Computed values

Sr2YBiO2Te3 (Cm) (+1.2% biaxial strain in the (001) plane) was studied in GGA-PBEsol, where its hole effective mass m_h* harmonically averaged over directions equals 0.558 m_e, its strain energy equals 1.711 meV/atom and its average in-plane stress (tensile positive) equals 0.886 GPa.

Within r²SCAN, BaCrF6 (R-3m) (spins alternating (10-10) planes) is found to have a crystallographic density D_x of 4.551 g/cm³ and a mean distance to the closest neighbouring atom of 1.950 angstrom.

In5Te6 (C2/m) (-4.5% biaxial strain in the (010) plane) was studied in HSE06, where its electronic density of states near the Fermi level (within about 0.4 eV) equals 0.249 states/eV per atom, its strain energy equals 27.19 meV/atom and its average in-plane stress (tensile positive) equals -3.414 GPa.

Within LDA, ordered Cs0.2Na0.8Cl (Immm) is found to have an E_form of -1.93 eV per atom.

Within r²SCAN, Au2SnSb (P4/mmm) (+0.8% uniaxial strain along [110]) is found to have a volume of 23.2 Å³ per atom.

Within GFN1-xTB (tight binding), ordered Ge0.125Si0.875 (Cm) (+1.6% biaxial strain in the (010) plane) is found to have a hole effective mass m_h* harmonically averaged over directions of 0.289 m_e, a strain energy of 5.727 meV/atom and an average in-plane stress (tensile positive) of 2.520 GPa.

InTe-II (+2% uniaxial strain along [110], other dimensions held) was studied in r2SCAN+D3(BJ), where its theoretical E_gap equals 0.00 eV. Experimentally, unstrained InTe (I4/mcm) has a band gap of 0.22 eV (polycrystal, optical absorption).

ordered Hf0.25Ti0.75S2 (C2/m) was studied in GFN1-xTB (tight binding), where its lowest optical phonon frequency at Γ (imaginary shown as negative) equals 87.67 cm^-1.

Pr2O2Te (P-3m1) was studied in MACE-MPA-0 (machine-learned potential) (remark: without LO-TO splitting), where its highest Γ-point phonon frequency equals 332 cm^-1.

anticotunnite Mg2Ge (+0.8% biaxial strain in the (001) plane) was studied in TASK, where its electronic density of states near the Fermi level (within about 0.4 eV) equals 0.065 states/eV per atom.

Within r²SCAN, ordered Zr1.5Ti0.5NbGe2 (Amm2) is found to have an electronic density of states near the Fermi level (within about 0.2 eV) of 0.442 states/eV per atom.

Within r²SCAN, ordered Mg0.25Cd0.25Zn0.25Hg0.25Te (Pmm2) (remark: without LO-TO splitting) is found to have a highest Γ-point phonon frequency of 275 cm^-1.

ScHf2TaC4 (P2/m) was studied in GGA-PBEsol, where its electronic density of states near the Fermi level (within about 0.2 eV) equals 0.155 states/eV per atom.

Within HSE06+D3(BJ), Bi4Sb2Se9 (Cm) is found to have a theoretical E_gap of 0.64 eV.

Within SevenNet-0 (machine-learned potential), Au6InSb (I4/mmm) is found to have an E_form of -0.05 eV per atom.

ordered SnS0.4Se0.2Te0.4 (R-3m) (+1.6% biaxial strain in the (0001) plane, other dimensions held) was studied in HSE06, where its theoretical E_gap equals 0.00 eV.

Within HISS, SnSi4O9 (C2) is found to have a volume of 11.0 Å³ per atom.

Within optB86b-vdW+U, LaCmBr3Cl3 (P-6) (+3% uniaxial strain along [11-20]) is found to have a net magnetization of 0.88 μB/atom.

Within HSE06, Mo4GaTe4Se4 (F-43m) (-0.75% biaxial strain in the (001) plane) is found to have a net magnetization of 0.08 μB/atom.

LuBiC3N6 (R3) (-2% biaxial strain in the (0001) plane) was studied in r2SCANh, where its theoretical min. direct gap equals 3.931 eV.

BaPd2 (P6/mmm) was studied in r²SCAN, where its E_form equals -0.51 eV per atom.

Within r2SCAN+D3(BJ), C2H8MgN2O4S2 (P21/c) (at 4 GPa) is found to have a hole effective mass m_h* harmonically averaged over directions of 3.000 m_e.

Within PET-OMat-S (machine-learned potential), Pt16BiAs (C2/m) is found to have an E_form of 0.00 eV per atom.

Within GGA-PBEsol, Au2CdSiS2Se2 (Fmm2) is found to have a lowest optical phonon frequency at Γ (imaginary shown as negative) of -35.59 cm^-1.

Within PET-MAD-S 1.6 (machine-learned potential), Pd4Zn3Ag2 (Immm) is found to have an E_form of -0.35 eV per atom.

Within GGA-PBEsol, TiGeO4 (I-4) is found to have a strong-absorption onset (α = 10 μm⁻¹) of 4.543 eV, an imaginary refractive index (589 nm) of 0.000, a real part of the complex refractive index at 193 nm of 1.767 and an imaginary refractive index (193 nm) of 1.240.

Cu2CdGeSe2Te2 (Fmm2) (-0.8% uniaxial strain along [100]) was studied in r²SCAN, where its unit cell dimension a equals 8.381 angstrom, its b equals 8.493 angstrom, its c lattice constant equals 11.58 angstrom, its crystallographic density D_x equals 5.844 g/cm³, its mean distance to the closest neighbouring atom equals 2.497 angstrom and its distance from tellurium to the closest atom in its first coordination shell equals 2.553 angstrom.

ordered Zr0.5Ti0.5S0.5Se1.5 (Pm) (+1% uniaxial strain along [001]) was studied in HSE12s, where its theoretical E_gap equals 0.57 eV.

Within rVV10, ordered InTe0.5Se0.25S0.25 (R3m) (+2.25% biaxial strain in the (0001) plane, other dimensions held) is found to have a strain energy of 7.269 meV/atom and an average in-plane stress (tensile positive) of 1.498 GPa.

Within r2SCAN+SOC, Sr3MnO (Pm-3m) is found to have an electronic density of states near the Fermi level (within about 0.2 eV) of 0.744 states/eV per atom, a largest single-site spin moment (m_max) of 4.489 μ_B and a max. abs. orbital moment on a single atom of 0.001 μ_B.

Within GGA-PBEsol, TaMoCN (P3m1) is found to have an electronic density of states near the Fermi level (within about 0.2 eV) of 0.293 states/eV per atom.

Within r²SCAN, SrLi2SiTe4 (I222) is found to have an effective mass of electrons of 0.33 m_e.